First-principles data

crystal, space group, case, measured, functional, remark, result
L12 Fe3Ga, Pm-3m, +1.5% uniaxial strain along [111], unstrained Fe3Ga (Fm-3m): ordered moment 1.7 μB (for Fe), r2SCAN meta-GGA, -, "density of states within about 0.2 eV of the Fermi level 0.416 states/eV per atom; mean Fermi velocity 3.556 10⁵ m/s; spin polarisation near the Fermi level -37.71 %; largest spin moment on one atom 2.587 μB; energy relative to the unstrained cell 2.158 meV/atom; uniaxial stress, positive in tension 4.323 GPa"
3R-TaS2, R3m, -1% uniaxial strain along [1-100], -, rev-vdW-DF2, -, "density of states within about 0.2 eV of the Fermi level 0.771 states/eV per atom; mean Fermi velocity 2.633 10⁵ m/s; energy relative to the unstrained cell 1.115 meV/atom; uniaxial stress, positive in tension -1.758 GPa"
Cu4PtNb, #216, +2.4% isotropic strain within the (001) plane, -, DFT (PBEsol), -, "density of states within about 0.2 eV of the Fermi level 0.609 states/eV per atom; energy relative to the unstrained cell 14.42 meV/atom; mean in-plane stress, positive in tension 7.399 GPa"
SbGaSeTe2, #160, at p = 2 GPa, -, DFT-LDA, -, density of states within about 0.2 eV of the Fermi level 0.229 states/eV per atom
indium(I) selenide (In2Se), #164, -, -, WC, -, density of states within about 0.2 eV of the Fermi level 0.299 states/eV per atom; mean Fermi velocity 9.153 10⁵ m/s
Ag2YSi2, #139, -, -, HSE06 hybrid DFT, -, density of states within about 0.2 eV of the Fermi level 0.164 states/eV per atom
CsEuTe2, P63/mmc, +2.4% uniaxial strain along [0001], -, v2-sregTM, -, density of states within about 0.2 eV of the Fermi level 1.133 states/eV per atom; spin polarisation near the Fermi level 80.52 %; largest spin moment on one atom 6.284 μB
Sc3Y3C2, #12, "C2/m chemical order, 50% hetero-pairs", -, DFT-LDA, -, density of states within about 0.2 eV of the Fermi level 1.274 states/eV per atom
cubic perovskite BaNiO3, Pm-3m, on the lattice of SrNiO3, -, HSE12s, -, density of states within about 0.2 eV of the Fermi level 0.227 states/eV per atom; largest spin moment on one atom 1.308 μB
Bi3Sb2S2, #12, -, -, r2SCAN meta-GGA, -, density of states within about 0.2 eV of the Fermi level 0.286 states/eV per atom
InHgBa, #194, -, -, HSE06 hybrid DFT, doubtful, density of states within about 0.2 eV of the Fermi level 0.521 states/eV per atom
Ni3TiSiGe, #187, -, -, WC, -, density of states within about 0.2 eV of the Fermi level 0.724 states/eV per atom
Sn3CdO4, Amm2, on the lattice of Sn3ZnO4, -, DFT-LDA, -, density of states within about 0.2 eV of the Fermi level 0.081 states/eV per atom
Pb2Se3, #167, +0.5% isotropic strain within the (0001) plane, -, DFT-LDA, -, density of states within about 0.2 eV of the Fermi level 0.872 states/eV per atom
TaTi2Se2Te4, #156, -, -, DFT-LDA, -, density of states within about 0.2 eV of the Fermi level 0.806 states/eV per atom
Ga2Al2Ca2Ba, #166, -, -, DFT (PBEsol), -, density of states within about 0.2 eV of the Fermi level 0.561 states/eV per atom